DFT results

According to r2SCAN+rVV10, BaSi₂ (barium silicide) (space group R3̄m) has a computed band gap Eg of 0.00 eV. In experiments on BaSi2 (Pnma), the band gap is 1.24 eV (diffuse reflectance).

At the HSE06 hybrid DFT level, PbFCl-type lanthanum sulfofluoride shows a computed band gap Eg of 2.41 eV. In the lab, it shows a band gap of 2.71 eV (powder, diffuse reflectance).

According to HSE06 hybrid DFT, Ge2Br3Cl (space group P21) has a computed band gap Eg of 2.49 eV.

According to r2SCAN meta-GGA, N1 O1 Sc2 (space group I4₁/amd) has a computed band gap Eg of 0.00 eV.